Cu₂ZrTe₃ (P2₁/m)
functional: LDA
electronic density of states near the Fermi level (within about 0.4 eV): 0.164 states/eV per atom

Ca₂NiGa₃Al₄ (P-4m2)
functional: PET-OMat-S (machine-learned potential)
remark: doubtful: the cell is unstable against strain in DFT
C44: 2.81 GPa
νH: 0.403

FePtNi₃ (Imm2)
functional: PET-OMat-S (machine-learned potential)
average volume per atom: 12.1 Å³/atom

SnGe3 (R3m), at 0.5 GPa
functional: PBEsol
electronic density of states near the Fermi level (within about 0.2 eV): 0.062 states/eV per atom

C6H10Cl4N4Pt (P-1), at 1 GPa
functional: r²SCAN+D3(BJ)
remark: doubtful
hole conductivity effective mass (directional harmonic mean): 3.897 m_0

V₂CrRu₉ (P4/mmm)
functional: PBEsol
remark: without LO-TO splitting
maximum zone-center phonon frequency (no LO-TO splitting): 226 cm⁻¹

HgCr₂O₄ (I4₁/amd), -3% biaxial strain parallel to (100), zero out-of-plane strain
functional: LDA
maximum local spin moment: 2.911 μ_B
observed: HgCr2O4 (Fd-3m): ordered moment = 1.74 μB (for Cr, assuming a single magnetic phase, at a low temperature, by neutron diffraction, on a polycrystal)

CuV₂O₆ (P-1)
functional: r2SCAN
average volume per atom: 12.3 Å³/atom